Computed values

PbGe3 (#156) by PBE+D3 -> density of states N(E) averaged over approximately EF ± 0.2 eV 0.151 states/eV per atom
defect chalcopyrite CdAl2S4 (I-4), Au substituting for Cd, 1 in 5 by GGA-PBE -> M_tot per cell 1 μ_B, maximum atom-resolved spin moment 0.267 μ_B
alpha-SnO (P4/nmm) by PBE+D3(BJ) -> atomic volume 17.5 Å^3/atom; vs experimental value: volume 17.46 Å³/atom (diffraction)
Ga2S2Te (#109), (100) facet, film 7.2 angstroms in thickness by GGA-PBE -> computed band gap 2.00 eV